First-principles data

Formula & Symmetry & Theory & Result & experiment \\
\hline
triclinic Na$_3$AgGe$_2$S$_6$ & P1, triclinic & MACE-MPA-0 (machine-learned potential) & G$_{VRH}$ 10.77 GPa; modulus of elasticity (Hill average) 28.91 GPa; maximum zone-centre phonon frequency ω$_{max}$ of the modelled cell 395.6 cm^-1; VRH Poisson's ratio 0.342; v$_L$ (polycrystal) 3.969 km/s; v$_t$ (polycrystal) 1.946 km/s & - \\
trigonal HfZr$_2$N$_3$ & P$\bar{3}$m1, trigonal & PET-MAD-S 1.6 (machine-learned potential) & G$_{VRH}$ 131.3 GPa; modulus of elasticity (Hill average) 326.6 GPa; elastic stiffness constant C$_{11}$ 377.0 GPa; elastic stiffness constant C$_{12}$ 111.3 GPa; elastic stiffness constant C$_{13}$ 148.0 GPa; elastic stiffness constant C$_{33}$ 338.7 GPa & - \\
triclinic Pt$_3$AuAg & P$\bar{1}$, triclinic & EAM (force field) & G$_{VRH}$ 49.19 GPa; modulus of elasticity (Hill average) 137.6 GPa; maximum zone-centre phonon frequency ω$_{max}$ of the modelled cell 200.4 cm^-1; formation energy referenced to the C2/m phases of Au$_4$Ag and Pt$_4$Ag 119.9 meV/atom & - \\
Zr6CoInSb & P-62m & MACE-MPA-0 (machine-learned potential) & G$_{VRH}$ 47.52 GPa; modulus of elasticity (Hill average) 124.2 GPa; elastic stiffness constant C$_{11}$ 175.4 GPa; elastic stiffness constant C$_{12}$ 77.53 GPa; elastic stiffness constant C$_{13}$ 85.70 GPa; elastic stiffness constant C$_{33}$ 124.7 GPa & - \\
monoclinic Bi$_2$Sb$_4$Se$_6$Te$_3$ & C2/m, monoclinic & DFT-LDA & G$_{VRH}$ 28.15 GPa; modulus of elasticity (Hill average) 70.22 GPa; VRH Poisson's ratio 0.247 & - \\
monoclinic SnSiO$_4$ & C2, monoclinic & SevenNet-l3i5+D3(BJ) (machine-learned potential) & G$_{VRH}$ 11.86 GPa; modulus of elasticity (Hill average) 29.52 GPa; maximum zone-centre phonon frequency ω$_{max}$ of the modelled cell 1108 cm^-1; VRH Poisson's ratio 0.244; v$_L$ (polycrystal) 3.230 km/s; v$_t$ (polycrystal) 1.878 km/s & - \\
cubic Sn$_3$Si$_5$ & P$\bar{4}$3m, cubic & SevenNet-l3i5 (machine-learned potential) & G$_{VRH}$ 27.44 GPa; modulus of elasticity (Hill average) 70.15 GPa; maximum zone-centre phonon frequency ω$_{max}$ of the modelled cell 396.3 cm^-1; mixing energy relative to Si and Sn in the Fd$\bar{3}$m structure 170.5 meV/atom & - \\
hexagonal Y$_4$Sb$_2$S$_3$ & P$\bar{6}$m2, hexagonal & SevenNet-l3i5 (machine-learned potential) & G$_{VRH}$ 16.28 GPa; modulus of elasticity (Hill average) 44.53 GPa; elastic stiffness constant C$_{11}$ 69.32 GPa; elastic stiffness constant C$_{12}$ 56.91 GPa; elastic stiffness constant C$_{13}$ 38.19 GPa; elastic stiffness constant C$_{33}$ 99.86 GPa & - \\
triclinic SnSiGeO$_6$ & P1, triclinic & rigid-ion Morse (force field) & G$_{VRH}$ 13.02 GPa; modulus of elasticity (Hill average) 29.66 GPa; maximum zone-centre phonon frequency ω$_{max}$ of the modelled cell 1004 cm^-1; formation energy referenced to the C2 phases of SnGe$_2$O$_6$ and SnSi$_2$O$_6$ 4.672 meV/atom; VRH Poisson's ratio 0.139; v$_L$ (polycrystal) 2.945 km/s & - \\
monoclinic ScInN$_2$ & P2/m, monoclinic & PET-MAD-S 1.6 (machine-learned potential) & G$_{VRH}$ 117.2 GPa; modulus of elasticity (Hill average) 292.4 GPa; VRH Poisson's ratio 0.248; v$_L$ (polycrystal) 7.311 km/s; v$_t$ (polycrystal) 4.235 km/s; Debye temperature derived from elastic moduli 612.4 K & - \\
TiNbSi4 & Amm2 & PET-MAD-S 1.6 (machine-learned potential) & G$_{VRH}$ 94.10 GPa; modulus of elasticity (Hill average) 230.6 GPa & - \\
monoclinic Ni$_2$Au & C2/m, monoclinic & MACE-MPA-0 (machine-learned potential) & G$_{VRH}$ 52.17 GPa; modulus of elasticity (Hill average) 140.9 GPa & - \\
HfZr5N6 & P-6m2 & MACE-MPA-0 (machine-learned potential) & G$_{VRH}$ 141.7 GPa; modulus of elasticity (Hill average) 354.1 GPa; elastic stiffness constant C$_{11}$ 441.0 GPa; elastic stiffness constant C$_{12}$ 122.9 GPa; elastic stiffness constant C$_{13}$ 126.4 GPa; elastic stiffness constant C$_{33}$ 485.9 GPa & - \\
monoclinic Mg$_2$Cd$_2$TeSe$_3$ & C2, monoclinic & PET-OMat-S (machine-learned potential) & G$_{VRH}$ 15.15 GPa; modulus of elasticity (Hill average) 40.57 GPa; maximum zone-centre phonon frequency ω$_{max}$ of the modelled cell 272.7 cm^-1; formation energy referenced to the I$\bar{4}$2d phases of MgCdTe$_2$ and MgCdSe$_2$ 8.131 meV/atom; VRH Poisson's ratio 0.339; v$_L$ (polycrystal) 3.754 km/s & - \\
MgGeN2 & P3m1 & PET-MAD-S 1.6 (machine-learned potential) & G$_{VRH}$ 83.70 GPa; modulus of elasticity (Hill average) 208.6 GPa; elastic stiffness constant C$_{11}$ 261.9 GPa; elastic stiffness constant C$_{12}$ 90.48 GPa; elastic stiffness constant C$_{13}$ 53.76 GPa; elastic stiffness constant C$_{33}$ 311.1 GPa & - \\
cubic Y$_4$Bi$_3$Sb & Pm$\bar{3}$m, cubic & MACE-MPA-0 (machine-learned potential) & G$_{VRH}$ 31.70 GPa; modulus of elasticity (Hill average) 79.39 GPa; maximum zone-centre phonon frequency ω$_{max}$ of the modelled cell 148.4 cm^-1; formation energy referenced to the Fm$\bar{3}$m phases of YBi and YSb 4.401 meV/atom; VRH Poisson's ratio 0.252; v$_L$ (polycrystal) 3.625 km/s & - \\
monoclinic V$_2$CoNiSi$_8$ & C2/m, monoclinic & MACE-MPA-0 (machine-learned potential) & G$_{VRH}$ 59.74 GPa; modulus of elasticity (Hill average) 152.1 GPa; maximum zone-centre phonon frequency ω$_{max}$ of the modelled cell 380.3 cm^-1; VRH Poisson's ratio 0.273; v$_L$ (polycrystal) 6.608 km/s; v$_t$ (polycrystal) 3.693 km/s & - \\
HfTi4N5 & Immm & SevenNet-0 (machine-learned potential) & G$_{VRH}$ 126.6 GPa; modulus of elasticity (Hill average) 330.9 GPa; VRH Poisson's ratio 0.307; v$_L$ (polycrystal) 7.923 km/s; v$_t$ (polycrystal) 4.180 km/s; Debye temperature derived from elastic moduli 643.9 K & Ti0.8Hf0.2N (alloy, Fm-3m): Young's modulus 447 GPa (film, Berkovich nanoindentation) \\
CuAu-ordered Ga2AsP & P-4m2 & PET-OMAD-S (machine-learned potential) & G$_{VRH}$ 41.10 GPa; modulus of elasticity (Hill average) 103.5 GPa; maximum zone-centre phonon frequency ω$_{max}$ of the modelled cell 339.6 cm^-1; formation energy referenced to the F$\bar{4}$3m phases of GaAs and GaP 6.130 meV/atom; VRH Poisson's ratio 0.259; v$_L$ (polycrystal) 5.148 km/s & - \\
orthorhombic Al$_2$Ga$_2$PSb$_3$ & Amm2, orthorhombic & GGA-PBEsol & G$_{VRH}$ 32.55 GPa; modulus of elasticity (Hill average) 82.30 GPa; maximum zone-centre phonon frequency ω$_{max}$ of the modelled cell 349.9 cm^-1; formation energy referenced to the Amm2 phases of Ga$_4$PSb$_3$ and Al$_4$PSb$_3$ 6.054 meV/atom; VRH Poisson's ratio 0.264; Vickers hardness predicted by an empirical model 4.915 GPa & - \\
monoclinic ZnSiO$_3$ & C2/m, monoclinic & MACE-MPA-0 (machine-learned potential) & G$_{VRH}$ 53.55 GPa; modulus of elasticity (Hill average) 145.0 GPa & - \\
monoclinic Fe$_2$CoNiB$_4$ & Pm, monoclinic & MACE-MPA-0 (machine-learned potential) & G$_{VRH}$ 130.0 GPa; modulus of elasticity (Hill average) 333.7 GPa & - \\
orthorhombic Pb$_2$ZrTiO$_6$ & Amm2, orthorhombic & GGA-PBE & G$_{VRH}$ 22.53 GPa; modulus of elasticity (Hill average) 60.33 GPa; VRH Poisson's ratio 0.339; v$_L$ (polycrystal) 3.509 km/s & PbZr0.5Ti0.5O3 (alloy): shear modulus 30 GPa (ceramic, sample possibly porous) \\
trigonal Ta$_2$Nb$_3$VN$_6$ & P3, trigonal & MACE-MPA-0 (machine-learned potential) & G$_{VRH}$ 82.24 GPa; modulus of elasticity (Hill average) 223.2 GPa; maximum zone-centre phonon frequency ω$_{max}$ of the modelled cell 552.9 cm^-1; formation energy referenced to the P$\bar{6}$ phases of Ta$_5$VN$_6$ and Nb$_5$VN$_6$ -0.356 meV/atom; VRH Poisson's ratio 0.357; v$_L$ (polycrystal) 6.191 km/s & - \\